Calculations on a (001) surface slab of tungsten disilicide (WSi₂) (about 8 Å thick) with DFT-r2SCAN yield a WF of 4.6 eV.

With DFT (LDA), we obtain for ordered NiGe₀.₅Si₀.₅(100) surface (space group P2₁, monoclinic) (9.2 Å film) a WF of 4.9 eV.

Calculations on a (0001)-oriented surface of yttria (Y₂O₃) (space group R-3c, rhombohedral) (10.1 Å film) with DFT-PBE yield an ionization energy of 3.5 eV.

Calculations on Sb_{Se} in KNaSe (space group F-43m, cubic) (1 in 8) with DFT-r2SCAN yield an a-axis lattice constant of 7.376 Å, a mean dopant-site bond length (CN = 8) of 3.319 Å and an atomic volume change ΔΩ/Ω0 of 3.373 %.

Calculations on Cd₂Hg₂ZnS₅(100) surface (space group Imm2, orthorhombic) (4.1 Å film) with rSCAN yield an EA of 4.0 eV.

Calculations on CoV₂Se₄(010) surface (space group C2/m, monoclinic) (5.0 Å film) with DFT-r2SCAN (remark: doubtful) yield a WF of 5.1 eV.

With DFT-PBEsol, we obtain for N_{O} (next to 3 Ir) in WIr₃O₈ (space group R-3, rhombohedral) (6.25% N) a mean density of states in a window of roughly ±0.4 eV centred on EF of 0.252 states/eV per atom.

Calculations on YCu₂Ge₂(100) surface (space group I4/mmm, tetragonal) (6.0 Å film) with DFT-PBE yield a WF of 4.1 eV.

With DFT-PBEsol, we obtain for α-cristobalite silicon dioxide(001) surface (8.7 Å film) an EA of 4.5 eV. In experiments on SiO2 (amorphous), the electron affinity is 0.9 eV (298 K).

With DFT-PBE, we obtain for a (100)-oriented surface of gallium orthophosphate (GaPO₄) (space group I-4, tetragonal) (4.9 Å film) a computed smallest direct gap of 3.091 eV. As measured, bulk GaPO4 (P3121) has a band gap of 7.1 eV.

Calculations on the (010) surface of TiAl2 (space group Cmmm) (12.1 Å film) with DFT-PBE yield a mean density of states in a window of roughly ±0.2 eV centred on EF of 0.486 states/eV per atom.

With r²SCAN+D3(BJ), we obtain for neutral Va_{P} in hexagonal gallium(III) phosphide (under -1.5% of biaxial strain in the (0001) plane, 36-atom cell) a computed largest gap near EF of 0.802 eV and a computed energy gap between occupied and unoccupied states of 0.000 eV. In experiments on GaP (wurtzite, P63mc), the band gap is 2.13 eV (nanostructure, 4 K).

With MACE-MPA-0 (machine-learned potential), we obtain for Br_{Se} (site 1 of 3) in ordered PtS₀.₅Se₁.₅ (space group P3m1, trigonal) (1 in 12) (remark: doubtful: it includes the strain energy of another functional's geometry) a ΔE_sub of 0.3 eV.

Calculations on neutral Va_{Ti} in HfTi₂N₃ (space group P-3m1, trigonal) (24-atom cell) with DFT-PBE yield a mean density of states in a window of roughly ±0.4 eV centred on EF of 0.344 states/eV per atom.

With DFT-r2SCAN, we obtain for Li₈SeS₃O₁₆ (space group P1, triclinic) a theoretical density of 2.416 g cm⁻³, a nearest-neighbor distance averaged over all atoms of 1.634 Å, an a-axis lattice constant of 4.992 Å, a cell parameter along the b axis of 8.274 Å, a c lattice constant of 8.504 Å and a S–neighbour distance averaged over the 4 closest atoms of 1.481 Å.

Calculations on GeSi₂N₄ (space group P2₁/m, monoclinic) with DFT-PBE yield a computed E_gap of 3.5 eV.